Crystal & Space group & Theory & Remark & E$_{form}$ [eV atom⁻¹] & observed \\
\hline
TiCr$_2$Co$_9$ & P4/mmm & optPBE-vdW & doubtful: it includes the strain energy of another functional's geometry & -0.08 & - \\
SiSb4Se7 & P-3m1 & r2SCAN+rVV10 & - & -0.20 & - \\
C$_{18}$H$_{10}$Cl$_2$As$_2$O$_4$ & P2$_1$/c & optB86b-vdW & doubtful: it includes the strain energy of another functional's geometry & -0.12 & - \\
TiIr & Pmma & LDA & doubtful: it includes the strain energy of another functional's geometry & -0.89 & - \\
HfZr$_3$O$_8$ & P1 & AM05 & doubtful: it includes the strain energy of another functional's geometry & -3.42 & - \\
SrCa$_4$MgS$_6$ & C2/m & LDA & doubtful: it includes the strain energy of another functional's geometry & -2.18 & - \\
CdZn$_2$HgSe$_3$Te & Cc & PET-OMat-S (machine-learned potential) & - & -0.49 & - \\
Cu$_3$NiSe$_2$S$_2$ & Cmm2 & GGA-PBEsol & - & -0.17 & - \\
In$_6$MoO$_{12}$ & R-3 & HSE & - & -1.65 & - \\
LiTiRhPb & F-43m & PET-OMat-S (machine-learned potential) & - & -0.40 & - \\
Co$_7$Ni$_5$ & Pmm2 & MACE-MPA-0 (machine-learned potential) & - & 0.00 & - \\
Nb10Pb7 & P-31m & r2SCAN+SOC & - & 0.21 & - \\
Cs2GeCl5Br & I4mm & HSE & - & -1.46 & - \\
Nb$_3$Al (triniobium aluminide) & P4/mmm & r2SCAN-L & - & -0.19 & Nb3Al (Pm-3n): formation enthalpy = -77 kJ/mol (powder, 298 K, Knudsen effusion vapour pressure) \\
Ti$_6$N$_6$TeS$_2$ & P-31m & mBEEF & - & -1.34 & - \\
ZrMo$_2$SiC$_4$ & P3m1 & HSE & doubtful: it includes the strain energy of another functional's geometry & 0.12 & - \\